With LDA, we obtain for a film with its surfaces parallel to the (001) planes of MnTe2 (about 8 Å thick, with Ti for the outermost Mn) an electron work function of 5.18 eV.

With r2SCAN, we obtain for antifluorite Li2Se an a of 5.985 angstrom. As measured, it has a = 6.02 Å (anti-fluorite, 298 K).

Calculations on a C-on-B substitution (C_B) (site 2 of 2) in ZnTaB4 (Pmmm) (12.5% C) with LDA yield an electronic DOS in a window of about ±0.4 eV centered on the Fermi energy of 0.217 states/eV per atom.

With rSCAN, we obtain for a Sb-on-Sn substitution (Sb_Sn) (site 2 of 3) in Sn7Ir5 (I4mm) (14.3% Sb) an electronic DOS in a window of about ±0.4 eV centered on the Fermi energy of 0.233 states/eV per atom.

Calculations on B1 NaCl (1 1 0) (8.1 Å film) with PBE yield a conduction band minimum below the vacuum level of 2.04 eV. As measured, NaCl (Fm-3m) has an electron affinity of 0.8 eV (published photoelectric threshold minus luminescence-excitation gap).

With MACE-MPA-0 (machine-learned potential), we obtain for Zn2MgO3 (0 1 0) (Imm2) (19.4 Å film) a γ_surf of 0.94 J m⁻².

With LDA, we obtain for a Bi-on-Te substitution (Bi_Te) (next to 3 Ge) in a sheet of GeSb2SeTe3 (1 in 12) (remark: doubtful) an electron work function of 4.28 eV.

Calculations on B2 TiCo (1 1 0) (Pm-3m) (6.3 Å film) with vdW-DF2 yield an electronic DOS in a window of about ±0.2 eV centered on the Fermi energy of 0.752 states/eV per atom, a spin polarization near EF of 4.81 % and a maximum atom-resolved spin moment of 0.474 Bohr magnetons.

Calculations on gamma-Ni3Mo with LDA yield an electronic DOS in a window of about ±0.2 eV centered on the Fermi energy of 0.748 states/eV per atom.

Calculations on 4H-SiC (10-10) (8.0 Å film, hydrogen-capped) with PBEsol+D3 yield a VBM depth below vacuum of 5.04 eV.

With PBE, we obtain for Ag substituting for Si in β-cristobalite SiO2 (I-42d) (1 in 8) a total spin magnetic moment of the cell of 2.998 Bohr magnetons and a maximum atom-resolved spin moment of 0.805 Bohr magnetons.

Calculations on a sheet of Bi3SbTe6 (Pm) (1 layer) with HSE06 yield a calculated min. direct gap of 1.547 eV.